Computed values

We ran r2SCAN on Zn4O3S (space group #121) and found that its cell volume per atom is 13 Å^3/atom.
We ran r2SCAN+rVV10 on Sn2NaAs3 (space group #36) and found that its cell volume per atom is 29 Å^3/atom.
When Al5Mg19Ba6 (space group #216) is calculated with r2SCAN, the cell volume per atom is 29 Å^3/atom.
We ran r2SCAN+rVV10 on RhCa6Ba2 (space group #225) and found that its cell volume per atom is 42 Å^3/atom.
When Mo2NbTaB4 (space group #6) is calculated with PBEsol, the cell volume per atom is 11 Å^3/atom.
We ran r2SCAN on B1 LaP and found that its cell volume per atom is 28 Å^3/atom. Measurements on it find a volume of 27.18 Å³/atom (diffraction).
We ran LAK on MgSiAs2 (space group #33) and found that its cell volume per atom is 24 Å^3/atom.
When MgNa2Cl4 (space group #74) is calculated with r2SCAN+rVV10, the cell volume per atom is 24 Å^3/atom.
We ran r2SCAN on Ga3V5O (space group #193) and found that its cell volume per atom is 13 Å^3/atom.
We ran r2SCAN on Cu2BaGeSe2S2 (space group #152) and found that its cell volume per atom is 23 Å^3/atom.
We ran r2SCAN on ZrHf3O8 (space group #15) and found that its cell volume per atom is 14 Å^3/atom.
When Mo2P3 (space group #187) is calculated with r2SCAN, the cell volume per atom is 16 Å^3/atom.
When HfLaSiB3O10 (space group #7) is calculated with HSE06, the cell volume per atom is 10 Å^3/atom.
We ran rev-vdW-DF2 on Hf2CCl2 (space group #166) and found that its cell volume per atom is 18 Å^3/atom.
When Hf3N4 (space group #62) is calculated with r2SCAN, the cell volume per atom is 12 Å^3/atom. When Hf3N4 (I-43d) is measured, the volume is 10.75 Å³/atom (diffraction).
We ran r2SCAN on Ga2Ni2Ge (space group #194) and found that its cell volume per atom is 14 Å^3/atom.
We ran r2SCAN+rVV10 on In2ZnSiP4 (space group #121) and found that its cell volume per atom is 22 Å^3/atom.
When CdAu2Tm (space group #225) is calculated with r2SCAN, the cell volume per atom is 20 Å^3/atom.
We ran r2SCAN on κ-Al2O3 and found that its cell volume per atom is 9 Å^3/atom. Measurements on Al2O3 (Pna21) find a volume of 8.97 Å³/atom (diffraction).
When Ga3Na3SiSe8 (space group #125) is calculated with r2SCAN+rVV10, the cell volume per atom is 24 Å^3/atom.
We ran r2SCAN on InNi2Sc2 (space group #127) and found that its cell volume per atom is 17 Å^3/atom.
When ScGaS3 (space group Cmc21) is calculated with r2SCAN+rVV10, the cell volume per atom is 22 Å^3/atom.
When Ni5Si3 (space group #15) is calculated with r2SCAN, the cell volume per atom is 11 Å^3/atom.
When α-B2O3 is calculated with r2SCAN, the cell volume per atom is 9 Å^3/atom. Measurements on it find a volume of 9.05 Å³/atom (diffraction).